Simulation summary

HSE06+D3 gives cubic krypton (Im-3m, No. 229) (remark: doubtful: two programs disagree under rVV10) an average volume per atom of 55 Å3/atom.
DFT-PBEsol predicts that Hf3PtS4Te4 (R3m) has an average volume per atom of 25 Å3/atom.
DFT-PBEsol gives triclinic SnBa4Ge3O12 (P1, No. 1) an average volume per atom of 17 Å3/atom.
DFT-PBEsol predicts that cubic perovskite barium bismuthate has an average volume per atom of 17 Å3/atom. Experiment gives BaBiO3 (C2/m) a volume of 16.35 Å³/atom (diffraction).
MACE-MPA-0 (machine-learned potential) predicts that monoclinic AgScCa2S4 (P2/m, No. 10) has an average volume per atom of 21 Å3/atom.
DFT-r2SCAN gives tetragonal Pt3Ni5 (I-4m2, No. 119) an average volume per atom of 13 Å3/atom.
r2SCAN+rVV10 predicts that monoclinic Na2Ge2Se5 (P2_1/c, No. 14) has an average volume per atom of 28 Å3/atom. Experimentally, Na2Ge2Se5 (Pna21) has a volume of 26.54 Å³/atom (293 K, diffraction).
SevenNet-l3i5 (machine-learned potential) gives AuHg4 (I4/m) an average volume per atom of 27 Å3/atom.
DFT-r2SCAN predicts that Hf2ZrSiC4 (P3m1) (P3m1 order with 40% unlike pairs) has an average volume per atom of 15 Å3/atom.
DFT-r2SCAN gives monoclinic Rh4TiHf3Si4 (Cc, No. 9) an average volume per atom of 15 Å3/atom.
OFR2 predicts that orthorhombic Mg3TeSe2 (Immm, No. 71) (-2% equibiaxial strain in (010)) has an average volume per atom of 21 Å3/atom.
HSE06+D3(BJ) predicts that C29H23OP (Cc) (at 0.5 GPa) (remark: doubtful: the cell isn't fully relaxed) has an average volume per atom of 10 Å3/atom. When C29H23OP (Cc) at ambient pressure is measured, the volume is 10.57 Å³/atom (273 K, diffraction).